We ran QSGW with the vertex on chalcopyrite silver aluminum telluride and found that its QP energy gap at the vertex-corrected QSGW level is 2.45 eV and its minimum direct band gap from QSGW with vertex corrections is 2.45 eV. Measurements on it find a band gap of 2.27 eV (300 K, room-temperature measurement quoted from Tell et al.) and a band gap of 2.3 eV. When ordered Ga<sub>0.75</sub>Al<sub>0.25</sub>P (P-43m, cubic) is calculated with QSGW with the vertex, the QP energy gap at the vertex-corrected QSGW level is 2.52 eV and the minimum direct band gap from QSGW with vertex corrections is 2.55 eV. When Zn<sub>2</sub>Sn<sub>2</sub>Sb<sub>3</sub>P (C2, monoclinic) is calculated with QSGW with the vertex, the QP energy gap at the vertex-corrected QSGW level is 0.59 eV and the minimum direct band gap from QSGW with vertex corrections is 0.59 eV. When quicklime is calculated with QSGW with the vertex, the QP energy gap at the vertex-corrected QSGW level is 7.32 eV and the minimum direct band gap from QSGW with vertex corrections is 7.75 eV. Measurements on it find a band gap of 7.0 eV and a smallest direct gap of 6.88 eV (NaCl structure, 2 K, at X). We ran QSGW with the vertex on cotunnite (PbCl2) (Pnma) and found that its QP energy gap at the vertex-corrected QSGW level is 6.06 eV and its minimum direct band gap from QSGW with vertex corrections is 6.22 eV. As measured, it has a band gap of 4.86 eV (probably a direct gap, at an unstated temperature, from optical spectra, on microcrystals embedded in NaCl) and a band gap of 4.86 eV (orthorhombic, 5 K, from n=1 and n=2 excitons, assumed hydrogenic, exciton series). We ran QSGW with the vertex on gallium selenide (GaSe<sub>2</sub>) (P-1, triclinic) and found that its QP energy gap at the vertex-corrected QSGW level is 2.03 eV and its minimum direct band gap from QSGW with vertex corrections is 2.03 eV. When zinc indium aluminum oxide (ZnInAlO<sub>4</sub>) (Cmcm, orthorhombic) is calculated with QSGW with the vertex, the QP energy gap at the vertex-corrected QSGW level is 5.02 eV and the minimum direct band gap from QSGW with vertex corrections is 5.20 eV. We ran QSGW with the vertex on Zn4TeSe3 (R3m) and found that its QP energy gap at the vertex-corrected QSGW level is 2.02 eV and its minimum direct band gap from QSGW with vertex corrections is 2.02 eV. We ran QSGW with the vertex on SrBi2O6 (P-31m) and found that its QP energy gap at the vertex-corrected QSGW level is 3.89 eV and its minimum direct band gap from QSGW with vertex corrections is 4.06 eV. Experimentally, it has a band gap of 1.93 eV (PbSb2O6 type). When ordered Hg<sub>0.25</sub>Cd<sub>0.75</sub>Te (I-42m, tetragonal) is calculated with QSGW with the vertex, the QP energy gap at the vertex-corrected QSGW level is 1.40 eV and the minimum direct band gap from QSGW with vertex corrections is 1.40 eV. In the lab, Hg0.25Cd0.75Te (alloy, F-43m) shows an optical gap of 1.03 eV (film, electrodeposited, annealed at 300 C, optical absorption) and an optical gap of 1.15 eV (film, electrodeposited as x = 0.72, annealed at 300 C with Hg loss, optical absorption). When Cd2Si2As3P (C2) is calculated with QSGW with the vertex, the QP energy gap at the vertex-corrected QSGW level is 1.96 eV and the minimum direct band gap from QSGW with vertex corrections is 1.96 eV. We ran QSGW with the vertex on ordered Sr<sub>0.25</sub>Ca<sub>0.75</sub>O (Pm-3m, cubic) and found that its QP energy gap at the vertex-corrected QSGW level is 7.21 eV and its minimum direct band gap from QSGW with vertex corrections is 7.21 eV.